Computed values

Within DFT-LDA, Hf₂TiSnSe₈ (space group C2/m) (remark: doubtful: it includes the strain energy of another functional's geometry) is found to have a ΔE_f of -0.98 eV/atom.
Within HSE06 hybrid DFT, ordered Rb₁.₅K₀.₅S (space group P4̄m2) is found to have an a-axis lattice constant of 5.447 Å, a c of 7.702 Å, a ρ of 2.614 g/cc and a mean nearest-neighbour distance of 3.327 Å.
Within r2SCAN meta-GGA, Bi₂Se₂Te (space group I4/mmm) (remark: without LO-TO splitting) is found to have a maximum zone-center phonon frequency (no LO-TO splitting) of 182 1/cm. In the lab, Bi2Se2Te (alloy, rhombohedral tetradymite, mixed Se/Te outer layers, R-3m) shows a highest zone-centre phonon of 165 cm⁻¹ (Raman spectroscopy).
Within OFR2, InB₄N₅ (space group Imm2) is found to have a theoretical direct band gap of 2.277 eV.
Within r2SCAN meta-GGA, Li₂CdSnS₄ (space group I4̄2m) (remark: without LO-TO splitting) is found to have a maximum zone-center phonon frequency (no LO-TO splitting) of 373 1/cm.
Within WC, ErPdCu₄ (space group F4̄3m) is found to have a net magnetic moment μ of 0.42 μB per atom.
Mo₃Ge₂Sn (space group P3m1) was studied in HSE06 hybrid DFT, where its net magnetic moment μ equals 0.37 μB per atom.
Within DFT (PBEsol), Ba2AlBiO6 (space group R-3) (on the lattice of Ba2ScBiO6) is found to have a mean nearest-neighbour distance of 2.210 Å and a ⟨d⟩ from the Al site to its 6 NNs of 2.005 Å.
Within DFT (PBEsol), Ta₈Cu (space group I4/mmm) is found to have an average volume per atom of 17.1 Å^3/atom.
Within SCAN+rVV10, MgIn₂SnAs₄ (space group I4̄2m) is found to have a ΔE_f of -0.32 eV/atom.
Within r2SCAN+rVV10, Zr₃Bi₂ (space group R3̄m) is found to have a ΔE_f of -0.35 eV/atom.
V₃Ge (space group P4/mmm) was studied in r2SCAN+SOC, where its average volume per atom equals 13.3 Å^3/atom. In experiments on V3Ge (Pm-3n), the volume is 13.65 Å³/atom (diffraction).